First-principles data

| Crystal | Symmetry | Case | experimental value | Functional | Remark | Result |
|---|---|---|---|---|---|---|
| K2ThAu2Te4 | C2/m | neutral Au-on-Th antisite, supercell size: 36 atoms, reference: pure elements | - | r2SCAN | doubtful: it includes the strain energy of another functional's geometry | energy of formation 6.06 eV |
| SiP | R3m | - | SiP (Cmc21): band gap = 1.71 eV | HLE17 | - | computed minimum direct energy gap 2.716 eV |